- CuAl2O3(OH) in P21/c: r²SCAN+D4 volume 8.8 Å3/atom
- Ca7AgCu6O12Cl4 in Amm2: r²SCAN+rVV10 volume 13.4 Å3/atom
- FeZr6Br12 in R-3: r²SCAN+rVV10 volume 27.4 Å3/atom
- Ti3C in P-3m1: r2SCAN volume 14.3 Å3/atom
- Sc4Os7Ge6 in Im-3m: r2SCAN volume 15.8 Å3/atom
- Cu14MgO16 in P1: r²SCAN+U+rVV10 volume 10.1 Å3/atom
- ordered In0.5Ga0.5Te in Pnma: r²SCAN+rVV10 volume 33.0 Å3/atom
- magnesium pyrovanadate in C2/m: r²SCAN+U volume 12.0 Å3/atom [expt.: Mg2V2O7 (P-1): volume = 12.13 Å³/atom (diffraction)]